Task: estimate the PET-OMat-S (machine-learned potential) result for TiTa2NiAl8 (Fmmm) (Fmmm order with 80% unlike pairs).
Answer: cell volume per atom 15.6 Å3/atom

Q: What does PBEsol give for tetragonal ordered Hf0.5Zr0.5Ga (I4_1md, no. 109)?
A: The cell volume per atom is 18.4 Å3/atom.

Task: estimate the HSE06+D3 result for triclinic C6H12Te2 (P-1, no. 2).
Answer: cell volume per atom 11.8 Å3/atom

Task: estimate the PBEsol result for trigonal NaPdAu3C6N6 (P312, no. 149) (under 8 GPa).
Answer: cell volume per atom 13.5 Å3/atom

Task: estimate the WC result for InGa6P4Sb3 (Cm) (+1.5% uniaxial strain along [010]).
Answer: cell volume per atom 24.5 Å3/atom

Q: What does MS2 give for LT-TiPtGe ((110) biaxial strain, ε = -1.2%)?
A: The cell volume per atom is 17.1 Å3/atom.

Q: What does r²SCAN give for monoclinic lead aluminate (PbAl2O4) (P2_1/m, no. 11)?
A: The cell volume per atom is 11.6 Å3/atom.
In the lab, PbAl2O4 (P1) shows a volume of 14.14 Å³/atom (diffraction).

Task: estimate the LDA result for tetragonal ZrNbC2 (P4/mmm, no. 123).
Answer: cell volume per atom 11.6 Å3/atom

Task: estimate the r²SCAN+D4 result for monoclinic C2As2F12N2Te4 (P2_1/c, no. 14) (under 3 GPa).
Answer: cell volume per atom 16.3 Å3/atom

Q: What does GFN1-xTB (tight binding) give for rhombohedral ordered In0.2Ga0.8P0.2As0.8 (R3m, no. 160) (under 2 GPa)?
A: The cell volume per atom is 23.2 Å3/atom.

Q: What does HSE03 give for tetragonal Cd2InVAs4 (I-4, no. 82) ((001) biaxial strain, ε = -0.75%)?
A: The cell volume per atom is 26.3 Å3/atom.

Q: What does PBEsol give for tetragonal MnCoZrSi2 (I-4m2, no. 119)?
A: The cell volume per atom is 13.6 Å3/atom.

Q: What does LDA give for orthorhombic LuGaO3 (Imma, no. 74)?
A: The cell volume per atom is 10.7 Å3/atom.

Q: What does HSE06 give for Cd2Zr3O8 (C2/m)?
A: The cell volume per atom is 14.2 Å3/atom.

Q: What does rev-vdW-DF2 give for monoclinic In2Se5 (Cc, no. 9) (-2% axial strain in the [100] direction)?
A: The cell volume per atom is 27.4 Å3/atom.

Q: What does MACE-MPA-0 (machine-learned potential) give for B13O2 (R-3m) (remark: doubtful: it relaxed to a cell whose proportions differ from the given one's by over 8%)?
A: The cell volume per atom is 7.3 Å3/atom.